Simulation summary

crystal	space group	case	experiment	method	remark	result
BaPt₂Zn₂	I4/mmm	at p = 3 GPa	-	HISS	without LO-TO splitting	highest-frequency Γ mode without LO–TO splitting 177 cm⁻¹
As₂Te₅	Fdd2	-	-	PET-OMat-S (machine-learned potential)	-	atomic volume 46.0 Å³ per atom
AgF	P63/mmc	+1.2% biaxial strain in the (0001) plane	unstrained AgF (rocksalt, Fm-3m): band gap = 2.8 eV (indirect)	HSE06	doubtful: it relaxed to a cell whose proportions differ from the given one's by over 8%	theoretical energy gap 1.61 eV
3R-MoS₂	R3m	-	-	GFN1-xTB (tight binding)	doubtful: it relaxed to a cell whose proportions differ from the given one's by over 8%	lowest zone-centre optic mode frequency (negative when imaginary) 239.8 cm⁻¹
Li₄SO₃H₄	Pm	-	-	PBEsol	-	⟨ε∞⟩ 2.893; directionally averaged long-wavelength refractive index 1.701
CsZnInBr₄Cl₂	C2	-	-	r²SCAN	-	conduction-band effective mass 0.71 mₑ
TaAgGe2	P4/nmm	-	-	PBEsol	-	lowest zone-centre optic mode frequency (negative when imaginary) 43.97 cm⁻¹; ρab (phonon-limited, 300 K) 42.59 μΩ·cm; phonon resistivity ρph parallel to c at T = 300 K 78.57 μΩ·cm; electron-phonon coupling strength λ 0.302; mean free path of electrons at 300 K 7.676 nm
BiSbSeTe₂	P2/m	-	-	PBEsol+D3(BJ)	-	ΔH_mix relative to Sb₂SeTe₂ (R-3m) and Bi₂SeTe₂ (R-3m) 2.324 meV per atom
LiCu₂SbS₄	I-42m	-	-	r²SCAN	-	crystal density 3.967 g/cm3; mean nearest-neighbour (NN) spacing 2.326 Å; lattice parameter a 5.490 Å; unit-cell parameter c 10.67 Å; average nearest-neighbor distance at the 4-coordinate Sb site 2.400 Å
CaZr2Ir2	I4/mmm	-	-	HSE06	-	DOS near EF (about ±0.2 eV) 0.542 states/eV per atom
Ga2BiSbSe4Te2	Cm	on the lattice of In2BiSbSe4Te2	-	r2SCAN+D3(BJ)	-	mean nearest-neighbour (NN) spacing 2.624 Å; average nearest-neighbor distance at the 6-coordinate Ga site 2.899 Å
PbSi7C8	R3m	-	-	PET-OMat-S+D3(BJ) (machine-learned potential)	-	G_VRH 150.2 GPa; E_Hill 358.1 GPa; stiffness matrix element C11 417.8 GPa; stiffness matrix element C12 93.17 GPa; stiffness matrix element C13 60.01 GPa; stiffness matrix element C33 483.3 GPa
FeB	P-6m2	+1.5% biaxial strain in the (11-20) plane	unstrained FeB (Pnma): volume = 8.23 Å³/atom (300 K, diffraction)	PET-OMAD-S (machine-learned potential)	-	atomic volume 8.1 Å³ per atom
Ca₃Zn₂P₄	C2/m	-	-	PBEsol	-	G_VRH 42.19 GPa; E_Hill 104.2 GPa; Γ-point frequency of the computational cell's topmost phonon branch 418.0 cm⁻¹; Poisson's ratio νH in the Hill approximation 0.235; polycrystalline P-wave velocity 5.879 km s⁻¹; transverse elastic wave velocity in the polycrystal 3.461 km s⁻¹
RbPN₂	Fd-3m	-	-	rVV10	-	atomic volume 13.5 Å³ per atom
GaO	Imm2	uniaxial [010] strain of +1%	-	MACE-MPA-0 (machine-learned potential)	-	atomic volume 16.0 Å³ per atom
Ni₄Mn₃Cu	Fmm2	-	-	AM05	doubtful: it includes the strain energy of another functional's geometry	formation energy 0.16 eV per atom
Sr₂Sc₂Si₂PN₅	P1	-	-	r²SCAN	-	formation energy -1.39 eV per atom
SrCdH₂O₂F₂	Pm	-	-	mTASK	doubtful	direction-averaged hole mass mh (harmonic mean) 3.315 mₑ
P2Te5	C2/m	-	-	r2SCAN+D3(BJ)	-	crystal density 5.640 g/cm3; mean nearest-neighbour (NN) spacing 2.611 Å; lattice parameter a 14.09 Å; length of lattice vector b 3.919 Å; unit-cell parameter c 8.388 Å; lattice parameter β (conventional cell) 117.2 °
BaSnF6	Cmme	-	-	SevenNet-l3i5+D3(BJ) (machine-learned potential)	-	atomic volume 15.1 Å³ per atom
Nb₆CN₂	P-31m	-	-	PBEsol	-	atomic volume 13.4 Å³ per atom
Ti₂FeCoAl₈	I4/mmm	keeping the Mn₂FeCoAl₈ lattice	-	PBEsol	-	magnetization M 0.05 Bohr magnetons per atom
TiPtPd₂	P4/mmm	keeping the HfPtPd₂ lattice	-	mBEEF	-	theoretical energy gap 0.00 eV
CuYTe2	R3m	-	-	r2SCAN+D3(BJ)	-	atomic volume 32.2 Å³ per atom
AlIn₂B₂As₅	Cm	-	-	HSE06	doubtful	conduction-band effective mass 0.29 mₑ
BaLa₃Zn₂	P4mm	-	-	HSE06	-	lowest zone-centre optic mode frequency (negative when imaginary) 35.60 cm⁻¹
CsRb₅Cl₂Br₄	C2/m	-	-	PBEsol	-	direction-averaged hole mass mh (harmonic mean) 1.653 mₑ; G_VRH 7.07 GPa; E_Hill 18.20 GPa; Γ-point frequency of the computational cell's topmost phonon branch 114.0 cm⁻¹; ΔH_mix relative to Cs₃ClBr₂ (Immm) and Rb₃ClBr₂ (Immm) 2.146 meV per atom; Poisson's ratio νH in the Hill approximation 0.287
YBiOS₂	Ima2	-	-	r2SCAN+D3(BJ)	doubtful: it includes the strain energy of another functional's geometry	ΔH_mix relative to Bi₂OS₂ (Ibam) and Y₂OS₂ (Ibam) -2.890 meV per atom
Al2SbAs	P-4m2	4 + 4 superlattice	-	PBEsol	-	atomic volume 25.9 Å³ per atom
In₃Al₂P₃Sb₂	R3m	-	-	PET-OMat-S (machine-learned potential)	-	compression modulus 52 GPa
Ru₂TiAl₃	Amm2	-	-	r²SCAN	-	formation energy -0.67 eV per atom